Computed values

compound  symmetry  case  theory  remark  volume [Å³ per atom]  measured
In2Al6Sb5As3  P3m1  -  r2SCAN+rVV10  -  28.1  -
PdNb2S6  C2/m  +1.2% biaxial strain in the (010) plane  rVV10  -  20.4  -
Al2 In1 Sb3  #44  -  r2SCAN  -  31.3  -
In2 S3  #166  -  r2SCAN+D3(BJ)  -  22.4  In2 S3 (R-3c): volume 21.83 Å³/atom (diffraction)
B2 Ce2 Ni1 Rh5  #139  -  PBEsol  -  14.3  -
Ba1 Ge1 Rh1 Sr1  #160  (0001) plane strained biaxially by -2%  SG4  -  32.9  -
C6H22Br4N2Sn  #2  P = 3 GPa  HSE06+D3(BJ)  -  9.7  -
K2TiN2  P-3m1  -  PBEsol  -  17.9  -
Pt3 Re1 Si4 Y2  #115  (001) plane strained biaxially by +3%  HSE06  -  17.5  -
C1 Hf1 O8 Si2  #143  -  MACE-MPA-0 (machine-learned potential)  -  15.3  -
Ba2CaOsO6  I4/m  -  SCAN+rVV10  not the ground state  14.5  Ba2CaOsO6 (Fm-3m): volume 14.60 Å³/atom (diffraction)
Al3 Cu2 Ni2  #107  (001) plane strained biaxially by +1.2%  r2SCAN+rVV10  -  12.1  -